Calculated properties

Within MS2, the (010) surface of Ca2PbO4 in Pbam (14.6 Å film) is found to have an ionization energy of 5.00 eV.

Within PBEsol, MnFePd3Ni3 in P-4m2 is found to have a DOS near EF (about ±0.4 eV) of 0.744 states/eV per atom, a DOS spin polarization near EF of -31.68 % and a largest local magnetic moment (spin contribution) of 3.667 μ_B.

a (001)-oriented rutile hafnium dioxide surface (film thickness 4.8 Å) was studied in r²SCAN (remark: doubtful: it includes the strain energy of another functional's geometry), where its surface formation energy equals 2.59 J/m^2.

Within LDA, a two-dimensional (2D) nanosheet of tetragonal stannous oxide (2-layer slab) is found to have a calculated electronic band gap of 0.82 eV. Measurements on SnO (P4/nmm) find an optical gap of 4.2 eV (nanostructure, 1 layer, electron energy-loss onset).

GaAlO3 in R32 was studied in PBE+D3, where its calculated electronic band gap equals 4.11 eV. In the lab, GaAlO3 (alloy, R-3c) shows a band gap of 6.45 eV (film, XPS energy-loss onset).

A two-dimensional (2D) nanosheet of CdCl2-type nickel diiodide (2-layer slab) was studied in LDA (remark: not the ground state), where its magnetization M equals 0.67 μ_B/atom.

Within PET-OMAD-S (machine-learned potential), the Ge_Al defect (next to 6 Al, 3 Nb and 3 Ti) in TiNb3Al2C2 in P3m1 (1-in-8 replacement) is found to have a ΔE_sub of -0.34 eV.

YScAl2Ga2N6 in Pmm2 was studied in PET-OMAD-S (machine-learned potential), where its maximum phonon frequency at Γ (simulation cell) equals 721.1 1/cm.